Q: What does PBEsol give for full-Heusler MnNi2Ge?
A: The magnetic moment is 0.96 Bohr magnetons per atom.

Q: What does r2SCAN give for CoPt in No. 194?
A: The magnetic moment is 1.16 Bohr magnetons per atom.
Measurements on CoPt (P4/mmm) find a saturation moment per atom of 1.2 μB (magnetization).